Simulation summary

SrSe (strontium selenide) (Fm-3m, cubic), same cell size and shape as BaSe
functional: B3PW91
calculated minimum vertical band gap: 3.499 eV
experiment: unstrained SrSe (NaCl structure, Fm-3m): smallest direct gap 4.47 eV (2 K, at X)

AsBa2Cl (R-3m, rhombohedral), same cell size and shape as Ba2PCl
functional: HSE06@PBE
calculated minimum vertical band gap: 1.585 eV

zinc-blende AlP (F-43m), at 0.5 GPa
functional: DFT-HSE06
calculated minimum vertical band gap: 4.252 eV
experiment: AlP (cubic, F-43m) at ambient pressure: smallest direct gap 3.6 eV (4.2 K, at Γ point)

CsAu (cesium auride) (Pm-3m, cubic)
functional: DFT-PBE
calculated minimum vertical band gap: 1.360 eV

delafossite silver indium oxide (R-3m, rhombohedral), P = 4 GPa
functional: HSE06@PBE
calculated minimum vertical band gap: 2.663 eV
experiment: AgInO2 (3-layer polytype, R-3m) at ambient pressure: smallest direct gap 3.0 eV (powder, diffuse reflectance)

MgZn3Se4 (magnesium zinc selenide) (I-42m, tetragonal)
functional: DFT-PBEsol
calculated minimum vertical band gap: 1.517 eV

wurtzite AlN (P63mc), +1% uniaxial strain along [11-20]
functional: DFT-PBE
calculated minimum vertical band gap: 3.983 eV
experiment: unstrained AlN (wurtzite, P63mc): band gap 6.23 eV

SnSi3 (tin silicide) (P3m1, trigonal), biaxially strained by +2% in the (0001) plane, cell otherwise fixed
functional: DFT-HSE06
calculated minimum vertical band gap: 0.516 eV